| Formula | Symmetry | System | Method | Remark | Calculated minimum direct band gap [eV] | experimental value |
|---|---|---|---|---|---|---|
| In$_{3}$Al$_{3}$P$_{4}$As$_{2}$ | P3m1 | biaxial ε$_{∥}$ = +2%, (0001) plane | PBEsol | - | 0.886 | - |
| ε-TeI$_{4}$ | - | biaxial ε$_{∥}$ = -1.2%, (001) plane | HSEsol | doubtful: the step to a band edge, which was taken from another method's bands, may not hold here | 2.461 | - |
| MgAu$_{2}$SiS$_{2}$Se$_{2}$ | C2 | - | MS0 | - | 2.824 | - |
| C$_{2}$H$_{12}$Ga$_{2}$N$_{2}$ | P2$_{1}$/c | 1.5 GPa | r2SCAN+D4 | - | 5.151 | - |
| double perovskite Ba2MgUO6 | - | +3% biaxial strain in the (111) plane | r2SCAN+SOC | - | 1.947 | - |
| C$_{4}$H$_{10}$F$_{4}$GeS$_{2}$ | P2$_{1}$/c | 3 GPa | GW (G0W0 from r2SCAN) | - | 7.622 | - |
| RbZnInCl6 | P312 | - | evGW0@r2SCAN | - | 6.930 | - |
| Cs$_{2}$PtIClBr$_{2}$ | Pm | - | PBEsol | - | 1.591 | - |
| C2H18CdN2O12S2 | P-1 | -0.8% biaxial strain in the (001) plane | r2SCAN+D3(BJ) | doubtful: the cell isn't fully relaxed | 5.640 | - |
| Ag$_{2}$GeS$_{3}$ | Cmc2$_{1}$ | ε_[010] = -3.6%, uniaxial | rSCAN | - | 1.101 | unstrained Ag2GeS3 (Cmc21): smallest direct gap = 2.13 eV (powder, UV-vis diffuse reflectance) |
| monoclinic ZnWO$_{4}$ | - | 10 GPa | mBEEF | - | 3.295 | - |
| magnesium tin iodide (MgSn$_{2}$I$_{6}$) | C2/m | cell parameters taken from MgGe$_{2}$I$_{6}$ | LDA | - | 1.972 | - |